Simulation summary

Al3PAs2 (space group Imm2), (010) surface, 18.0 Å film
functional: HSE06@PBE
calculated E_g (direct): 2.216 eV

GeSiO4 (space group Cc)
functional: GGA-PBE
cell parameter a: 9.910 angstrom
b-axis length: 10.54 angstrom
unit-cell parameter c: 9.841 angstrom

HfZrSi2O8 (space group I-4m2)
functional: GGA-PBE
formation enthalpy: -3.18 eV atom⁻¹

Sn2ZnO3 (space group C2/m)
functional: r²SCAN
harmonic average of the effective mass of holes over crystal directions: 0.825 m0

ordered Ba0.5Sr0.5F2 (space group R-3m), (11-20) face, film thickness 8.6 Å
functional: HSE06@PBE
EA: 0.79 eV

Zr2AlC MAX phase (space group P6_3/mmc), neutral C vacancy (VC), 32 atoms/cell
functional: GGA-PBEsol
mean outward displacement of first-shell atoms from the defect site: 0.062 angstrom
maximum atomic displacement in the host lattice: 0.063 angstrom

NaBiCl4 (space group C2/m)
functional: PBE+D3(BJ)
calculated E_g (direct): 2.779 eV

HfSnSeS3, sheet
functional: GGA-PBE
formation enthalpy: -0.89 eV atom⁻¹

YSc2InN4 (space group I4/mmm)
functional: HSE06
calculated band gap E_g: 1.61 eV

InGaS3 (space group R3c), (11-20) face, film thickness 12.7 Å
functional: HSE06@PBE
calculated band gap E_g: 2.41 eV
expt.: bulk InGaS3 (P61): band gap 2.73 eV (imaging spectroscopic ellipsometry)

NaMoO2 (space group R-3m), (11-20) surface, 4.2 Å film
functional: r²SCAN
work function Φ: 2.21 eV

Mn2AlAs (space group P2_1), (1 0 0) face, film thickness 14.1 Å
functional: r²SCAN
remark: doubtful: it includes the strain energy of another functional's geometry
specific surface energy: 1.09 J/m^2